DFT results

1. SrLi2GeS2Se2 (C2), -2% biaxial strain in the (001) plane: GGA-PBEsol volume 21 Å^3/atom
2. delta-WN: SOGGA volume 10 Å^3/atom [lab value: volume 10.23 Å³/atom (diffraction)]
3. CaAs2S3O (Cm): SevenNet-l3i5 (machine-learned potential) volume 23 Å^3/atom
4. ZrNbV2Ge2 (P4mm): HSE06 hybrid DFT volume 16 Å^3/atom
5. CdGa4Sb4Te (R3m): GGA-PBEsol volume 30 Å^3/atom
6. ZnGeAs2 (Pna21): r2SCAN meta-GGA volume 23 Å^3/atom [lab value: ZnGeAs2 (I-42d): volume 22.40 Å³/atom (diffraction)]
7. ZrAuZn4 (P6/mmm): HSE06 hybrid DFT volume 16 Å^3/atom
8. LaZnAs (P63/mmc): DFT-LDA volume 21 Å^3/atom
9. Sc4AlGa3 (Cm), at 10 GPa: PET-OMAD-S (machine-learned potential) volume 17 Å^3/atom
10. RuCoNiAl3 (P3m1): r2SCAN meta-GGA volume 12 Å^3/atom
11. Li2CdSiTe4 (I-42m): HSE06 hybrid DFT volume 30 Å^3/atom
12. MgAu3B (Pm-3m): DFT-LDA volume 16 Å^3/atom
13. GeSiCSn (Cc): SG4 volume 18 Å^3/atom
14. HfGe3Si2N8 (R3m): r2SCAN meta-GGA volume 10 Å^3/atom
15. Ti3Cu4 (I4/mmm): PET-OMat-S (machine-learned potential) volume 14 Å^3/atom [lab value: volume 13.86 Å³/atom (diffraction)]
16. Ga3B4P7 (I-4m2): GGA-PBEsol volume 15 Å^3/atom
17. Cd3ZnO4 (P-43m), +1% biaxial strain in the (110) plane: GGA-PBEsol volume 15 Å^3/atom
18. LaRh2B2O (I4/mmm): GGA-PBEsol volume 12 Å^3/atom
19. HfAu (P4/mmm): SCAN volume 18 Å^3/atom
20. Hf2SiGe (Pmn21): GGA-PBEsol volume 17 Å^3/atom
21. Ti3Ir2Pt (P4/mmm), -2.4% biaxial strain in the (001) plane: HISS+SOC volume 14 Å^3/atom
22. ZrMo4 (R-3m): HSE06 hybrid DFT volume 16 Å^3/atom
23. GaAl3As3Sb (R3m): DFT-LDA volume 24 Å^3/atom
24. CSi7 (R3m): PET-MAD-S 1.6 (machine-learned potential) volume 18 Å^3/atom
25. MgYSiGe2 (P3m1): r2SCAN meta-GGA volume 21 Å^3/atom
26. SrAu2Ga (R-3m): SevenNet-0 (machine-learned potential) volume 24 Å^3/atom
27. Sc2N (P63mc), +2.4% biaxial strain in the (11-20) plane: PET-MAD-S 1.6 (machine-learned potential) volume 17 Å^3/atom
28. B20 MnSi: PET-OMat-S (machine-learned potential) volume 12 Å^3/atom [lab value: volume 11.82 Å³/atom (diffraction)]
29. ScCu3Al2O6 (P-3m1): PET-MAD-S 1.6 (machine-learned potential) volume 11 Å^3/atom
30. fluorite-type AuIn2, -0.5% biaxial strain in the (110) plane: r2SCAN meta-GGA volume 24 Å^3/atom [lab value: unstrained AuIn2 (Fm-3m): volume 22.91 Å³/atom (diffraction)]
31. Ta2Pd (I4/mmm): AM05 volume 16 Å^3/atom
32. BaAuO2 (C2/m): GGA-PBEsol volume 18 Å^3/atom